Computed values

Zr2AuGa (space group Cmmm) by LDA (remark: doubtful: it includes the strain energy of another functional's geometry) -> E_f -0.57 eV/atom
Sn₂Sb₂Te₅ (space group Cm) by LDA (remark: doubtful: it includes the strain energy of another functional's geometry) -> E_f -0.13 eV/atom
Pd₄CuGaAs (space group P4/mmm) by SevenNet-0 (machine-learned potential) -> E_f -0.44 eV/atom
In₆P₅As (space group P4̄m2) by SCAN+rVV10 -> E_f -0.31 eV/atom
Mg₂Hg₃Zn₃S₈ (space group P3m1) by r2SCAN+D3(BJ) (remark: doubtful: it includes the strain energy of another functional's geometry) -> E_f -0.88 eV/atom
Na2LuScSeS3 (space group Pm) by PBEsol -> E_f -1.77 eV/atom
Ti₃Pd₃GeSi₂ (space group P6̄2m) by MS2 (remark: doubtful: it includes the strain energy of another functional's geometry) -> E_f -0.76 eV/atom
GaSiSb (space group P-3m1) by PBEsol -> E_f 0.05 eV/atom
Pb₃Zr₂HfO₉ (space group P3m1) by HSE06 -> E_f -2.55 eV/atom
dititanium nitride (space group P3̄m1) by vdW-DF-cx (remark: doubtful: it includes the strain energy of another functional's geometry) -> E_f -1.46 eV/atom [experimental value: Ti2N (P42/mnm): formation enthalpy -397.4 kJ/mol, or -1.373 eV/atom (handbook value quoted as experimental)]
MgFe₂O₃ (space group Immm) by LDA (remark: doubtful: it includes the strain energy of another functional's geometry) -> E_f -1.68 eV/atom
HfPt₄Se₉Te (space group P3m1) by PET-MAD-S 1.6 (machine-learned potential) (remark: doubtful: it includes the strain energy of another functional's geometry) -> E_f -0.62 eV/atom
YAu2As2 (space group P-3m1) by LAK -> E_f -0.55 eV/atom
Nb₈TeS₃ (space group I4mm) by HSE06+D3(BJ) -> E_f -0.74 eV/atom
SrMg₂AsP (space group P3m1), m/n superlattice, m = 1, n = 1 by PET-MAD-S 1.6 (machine-learned potential) -> E_f -1.16 eV/atom
SrLa₂Al₂ (space group Cmmm) by vdW-DF-C09 -> E_f -0.22 eV/atom
InAlB₂SbP₃ (space group Pmm2) by r2SCAN -> E_f -0.03 eV/atom
Zr2Ag3 (space group I4/mmm) by rev-vdW-DF2 -> E_f -0.05 eV/atom
LiAgSe (space group Cmme) by PBEsol -> E_f -0.60 eV/atom
Ca₂ZrTiO₆ (space group C2/m) by SevenNet-l3i5 (machine-learned potential) -> E_f -3.17 eV/atom
Ba₂AgAuSb₂ (space group Pc) by MS-PBEl (remark: doubtful: it includes the strain energy of another functional's geometry) -> E_f -0.89 eV/atom
BaCu₂SiTe₃Se (space group Cm) by PBEsol -> E_f -0.48 eV/atom
ScGeSe₃ (space group R3̄) by MS2 (remark: doubtful: it includes the strain energy of another functional's geometry) -> E_f -1.05 eV/atom
cubic SnHfO₃ by MACE-MPA-0 (machine-learned potential) -> E_f -2.59 eV/atom